SnZn4Se5 (space group Imm2), +1% biaxial strain in the (001) plane / r²SCAN / lattice constant a: 4.073 Å / lattice constant b: 21.93 Å / lattice constant c: 5.653 Å / density: 5.097 g/cm³ / mean distance to the nearest neighbour: 2.497 Å / shortest distance from Zn to its first shell of neighbours: 2.437 Å
tetragonal Ti2Rh2AsP (space group P-4m2) / r²SCAN / lattice constant a: 4.092 Å / lattice constant c: 5.797 Å / density: 6.970 g/cm³ / mean distance to the nearest neighbour: 2.499 Å
monoclinic GeSiN2O (space group Cm), +1% equibiaxial strain in (001) / r²SCAN / lattice constant a: 10.28 Å / lattice constant b: 3.008 Å / lattice constant c: 4.756 Å / density: 3.691 g/cm³ / mean distance to the nearest neighbour: 1.700 Å / shortest distance from N to its first shell of neighbours: 1.734 Å
rhombohedral GaAlB2N4 (space group R3m), +2% equibiaxial strain in (0001) / r²SCAN / lattice constant a: 2.925 Å / lattice constant c: 28.13 Å / density: 4.168 g/cm³ / mean distance to the nearest neighbour: 1.671 Å / shortest distance from B to its first shell of neighbours: 1.511 Å / longest distance from B to its first shell of neighbours: 1.518 Å
LuMoO4Cl (space group P-1) / HSE / lattice constant a: 5.914 Å / lattice constant b: 6.451 Å / lattice constant c: 6.895 Å / density: 5.192 g/cm³ / mean distance to the nearest neighbour: 1.952 Å; vs expt.: a = 5.914, c = 6.814 Å (on the paper's own axes)
HfIrSn (space group F-43m) / r²SCAN / lattice constant a: 6.332 Å / density: 12.81 g/cm³ / mean distance to the nearest neighbour: 2.742 Å
tetragonal Cs2SnBr4I2 (space group I4/mmm) / r²SCAN / lattice constant a: 8.083 Å / lattice constant c: 11.05 Å / density: 4.406 g/cm³ / mean distance to the nearest neighbour: 2.988 Å / mean distance from Br to its nearest neighbour: 2.646 Å
monoclinic AlB2N3 (space group Cm), pressure: 7.5 GPa / r2SCAN+rVV10 / lattice constant a: 5.596 Å / lattice constant b: 2.612 Å / lattice constant c: 6.890 Å / density: 3.037 g/cm³ / mean distance to the nearest neighbour: 1.525 Å / shortest distance from B to its first shell of neighbours: 1.464 Å
tetragonal BeCuAgGeS4 (space group I-4) / HSE / lattice constant a: 5.100 Å / lattice constant c: 11.45 Å / density: 4.252 g/cm³ / mean distance to the nearest neighbour: 2.228 Å
γ-TaNO, -1.6% equibiaxial strain in (001) / r²SCAN / lattice constant a: 12.85 Å / lattice constant b: 3.795 Å / lattice constant c: 6.776 Å / density: 8.879 g/cm³ / mean distance to the nearest neighbour: 1.930 Å / shortest distance from Ta to its first shell of neighbours: 1.894 Å; vs expt.: TaNO (C2/m): a = 12.931, b = 3.874, c = 6.698 Å (powder X-ray diffraction, on the paper's own axes)
trigonal MgHg2Zn3S6 (space group P3m1), pressure: 1.5 GPa / HSE / lattice constant a: 3.940 Å / lattice constant c: 19.50 Å / density: 5.154 g/cm³ / mean distance to the nearest neighbour: 2.384 Å / shortest distance from S to its first shell of neighbours: 2.329 Å / longest distance from S to its first shell of neighbours: 2.513 Å
trigonal RbNaTeCl6 (space group P312), -3.6% [1-100] uniaxial strain / r²SCAN / lattice constant a: 6.848 Å / lattice constant c: 7.188 Å / density: 2.487 g/cm³ / mean distance to the nearest neighbour: 2.664 Å / shortest distance from Na to its first shell of neighbours: 2.769 Å / longest distance from Na to its first shell of neighbours: 2.792 Å